We ran PBEsol on TiTa14W (space group Cmmm) and found that its calculated Eg is 0.00 eV. We ran r2SCAN on a LiNdTi2O6(0 1 1) slab (space group Pmc21) and found that its surface energy per unit area is 1.03 J m-2. We ran r²SCAN+D4 on AgHg2F3 (space group C2/m) and found that its ρ is 9.34 g/cm³ and its formation energy ΔEcp relative to the most competing phases is 49 meV per atom. We ran PBEsol on C49 HfSi2 (space group Cmcm) (compare: mixture) and found that its PBEsol equilibrium volume is 15.86 Å^3/atom and its E_f (PBEsol) is -0.663 eV per atom. In the lab, it shows a volume of 16.23 Å³/atom (diffraction). We ran the study of a defect in DD-RSH-CAM (with r²SCAN's lattice and size correction) on interstitial H in orthorhombic CaTiO3 (space group Pnma) and found that its H⁺ interstitial formation energy for EF at the top of the valence band (DD-RSH-CAM, chemical potential set by H2 gas) is -2.53 eV. We ran PBEsol on Ni2GaO4 (space group Fd-3m) and found that its total magnetic moment per atom is 0.00 μB per atom. When Cs2Pd(BrO3)6 (space group R-3) is calculated with HSE06, the calculated Eg is 3.45 eV. We ran the study of adsorption in HSE06+D4 (starting from r²SCAN's structures) on a calcium orthostannate(1 1 1) slab (space group Pbam) and found that its adsorption energy ΔE_H calculated with HSE06+D4 is -0.127 eV.